First-principles data

EAM (force field) gives PdAu₈ (space group I4/mmm) a volume of 16.7 A^3/atom.
vdW-DF2 gives Hf₄ZrS₈Te₂ (space group C2/m) an average DOS within approximately ±0.4 eV of the Fermi level of 0.175 states/eV per atom.
r²SCAN+SOC predicts that the ZrPtZn₂(110) surface (space group F4̄3m) (d_slab = 8.9 Å) has a work function Φ of 4.11 eV.
PBEsol+D3(BJ) gives a nanosheet of SnSe₂ (space group R3̄m) (2L) a computed minimum direct band gap of 1.000 eV. Measurements on bulk SnSe2 (CdI2 type (C6), P-3m1) find a smallest direct gap of 1.62 eV (direct transition, optical absorption).
HSEsol gives Pb3SnS4 (space group P21/m) a computed minimum direct band gap of 1.132 eV.
HISS+SOC gives the ZrNiCuSi₂(100) surface (space group I4̄m2) (d_slab = 7.4 Å) (remark: doubtful: it includes the strain energy of another functional's geometry) a specific surface energy of 2.42 J m-2.
HSEsol predicts that the ScCo₄Sb₂(100) surface (space group P4₂/mnm) (d_slab = 7.3 Å) has an average DOS within approximately ±0.2 eV of the Fermi level of 0.202 states/eV per atom, a spin polarisation near the Fermi level of -1.32 % and a largest local magnetic moment (spin contribution) of 2.089 μB.
DFT (r2SCAN) gives W substituting for Nb in TaNbMo6 (space group P4/mmm) (1 in 4) an energy of substitution of 0.26 eV.
HSE12s predicts that the SrMgPdGe₂(100) surface (space group I4̄m2) (d_slab = 8.6 Å) (remark: doubtful: it includes the strain energy of another functional's geometry) has a specific surface energy of 0.98 J m-2.
r²SCAN+rVV10 gives the CsVSSe₂(100) surface (space group P1̄) (d_slab = 10.9 Å) an electron affinity (EA) of 3.74 eV.
DFT (PBEsol) gives a P atom occupying a C lattice site (P_C) in Ge₃SiC (space group C2/m) (substituted fraction x = 1/6) an average DOS within approximately ±0.4 eV of the Fermi level of 0.108 states/eV per atom.
DFT (LDA) predicts that the SrNiF₄(010) surface (space group Cmc2₁) (d_slab = 7.2 Å) (remark: not the ground state) has a magnetic moment of 0.33 Bohr magnetons per atom.
hybrid DFT (HSE06) predicts that a nanosheet of TaMoReSe₆ has an electron affinity (EA) of 4.00 eV.
DFT (PBEsol) predicts that Co2Ni3Pt5Cu6 (space group P1) has a volume of 12.4 A^3/atom.
DFT (PBEsol) gives the MgCd₂SSe₂(100) surface (space group Imm2) (d_slab = 12.6 Å) a valence band maximum below the vacuum level of 5.98 eV.
OFR2 predicts that Co₃Ni₂Cu₅ (space group P3m1) has a formation enthalpy of 0.04 eV atom⁻¹.
optB86b-vdW predicts that the ScAl₅N₆(101̄0) surface (space group P31m) (d_slab = 14.3 Å) has a computed bandgap energy of 3.03 eV.
DFT (r2SCAN) gives a Zn atom occupying a Mg lattice site (Zn_Mg) (12-fold site) in Mg₈YAg₄ (space group C2/m) (substituted fraction x = 1/16) an average DOS within approximately ±0.4 eV of the Fermi level of 0.452 states/eV per atom.
DFT (PBEsol) gives a neutral Zn monovacancy (V_Zn) (site 1 of 2) in CdZn₃Te₄ (space group Pmm2) (periodic cell with 32 atoms) a computed largest energy gap near the Fermi level of 1.069 eV and a computed energy gap between occupied and unoccupied states of 0.000 eV.
r²SCAN+D3(BJ) predicts that a Sc atom occupying a W lattice site (Sc_W) (site 2 of 2) in Nb₂W₂S₇Te (space group P3m1) (substituted fraction x = 1/6) has an energy of substitution of -1.28 eV.
DFT (r2SCAN) predicts that Mg3Zr (space group P63/mmc) has an average DOS within approximately ±0.4 eV of the Fermi level of 0.595 states/eV per atom.
DFT (PBEsol) gives the Ru₂GeSi(001) surface (space group P2₁) (d_slab = 14.3 Å) a work function Φ of 4.64 eV.
DFT (r2SCAN) predicts that a Gd atom occupying an Y lattice site (Gd_Y) in YCu₂O₄ (space group I4₁/a) (substituted fraction x = 1/4) has an average DOS within approximately ±0.4 eV of the Fermi level of 0.230 states/eV per atom, a spin polarisation near the Fermi level of 88.35 %, a total magnetization of the cell of 11 μB and a largest local magnetic moment (spin contribution) of 6.954 μB.
DFT (PBEsol) gives the rock-salt InSe(001) surface (space group Fm3̄m) (d_slab = 17.4 Å) a work function Φ of 4.25 eV. In experiments on InSe (R3m), the work function is 4.5 eV ((001) face, XPS secondary-electron cutoff).
DFT (PBEsol) predicts that the (100) surface of BaAg2InSe4 (space group I-42m) (7.2 Å film) has a specific surface energy of 0.38 J m-2.
r²SCAN+rVV10 gives the (001) surface of ZrCo4Ge6 (space group I-42m) (12.8 Å film) a specific surface energy of 1.51 J m-2.
DFT (PBEsol) gives Mg₂RhBiO₆ (space group R3) an average DOS within approximately ±0.4 eV of the Fermi level of 0.360 states/eV per atom.
DFT (PBEsol) gives a (101) slab of CaCoSb₂ (approximately 8 Å thick, indexed in the ordered unit cell, with Bi on the outermost Sb sites) a mean NN distance of 2.681 Å, a distance between the outermost atomic planes of 7.188 Å and a nearest-neighbour distance from a substitution site to the rest of the slab of 2.497 Å.
r²SCAN+D3(BJ)-ATM predicts that a neutral Sn monovacancy (V_Sn) (site 1 of 3) in AuCu₂Sn₃ (space group P3̄m1) (periodic cell with 36 atoms) has an average DOS within approximately ±0.4 eV of the Fermi level of 0.336 states/eV per atom.
WC predicts that Cd₃HgSe₃S (space group Amm2) has a formation enthalpy of -0.48 eV atom⁻¹.
MS-B86bl predicts that the Ba₂ThCu₂Se₅(010) surface (space group C2/m) (d_slab = 8.4 Å) (remark: doubtful: it includes the strain energy of another functional's geometry) has a specific surface energy of 0.50 J m-2.
r²SCAN+rVV10 predicts that the TiNi₂Al₅(100) surface (space group I4/mmm) (d_slab = 5.9 Å) has a work function Φ of 4.59 eV.